Calculated properties

MgHgZn3S5 (Imm2, no. 44) | PET-MAD-S 1.6 (machine-learned potential) | volume 21.4 Å³ per atom
wurtzite GaAs (P63mc), -1.5% biaxial strain in the (11-20) plane | DFT (r2SCAN) | volume 22.3 Å³ per atom; vs observed: unstrained GaAs (F-43m): volume = 22.59 Å³/atom (diffraction)
Ag2Cr2SnS6 (C2) | hybrid DFT (HSE06) | theoretical band gap 1.93 eV
Co4Ni5In (P4/mmm) | DFT (r2SCAN) | formation energy 0.10 eV per atom
K2CdSiTe4 (I-42m, no. 121) | DFT (r2SCAN) | formation energy -0.76 eV per atom
Hg4Zn3Se2Te5 (R3m, no. 160) | SOGGA | formation energy -0.22 eV per atom
RbZn2Br5 (C2, no. 5), cell parameters taken from RbZn2I5 | SOGGA | theoretical smallest direct gap 3.426 eV
Mg2Pt9Ir (P4/mmm) | r2SCAN+rVV10 (remark: doubtful) | largest spin moment on one atom 0.896 μB
Pd2CoNiSb8 (P-1, no. 2) | SevenNet-0 (machine-learned potential) | volume 22.2 Å³ per atom
Fe2Mn3Pt2Ni (Pmm2, no. 25) | DFT-PBEsol | magnetic moment 1.62 μB per atom
La3Pt2CuIn3 (P-62m, no. 189) | hybrid DFT (HSE06) | volume 23.8 Å³ per atom
AuNiSn (P-62m, no. 189), ε_biax = -0.8% in the (11-20) plane | hybrid DFT (HSE06) | density of states within about 0.2 eV of the Fermi level 0.406 states/eV per atom
RuNi2Pt2Pd (P4mm) | PBEsol+DMFT | largest lasting moment of a d shell in the paramagnet 0.376 μB | largest instantaneous moment of a d shell 1.620 μB | mass enhancement of the quasiparticles 1.542
Ca2YSe3 (P-3m1, no. 164) | HISS | bulk modulus 62 GPa
Na2GaI3 (C2/m, no. 12), ordered, space group C2/m | DFT (r2SCAN) | volume 34.6 Å³ per atom
Mg2Zn3Se3Te2 (R3m, no. 160) | TM | hole mass (harmonic mean over directions) 0.372 m_e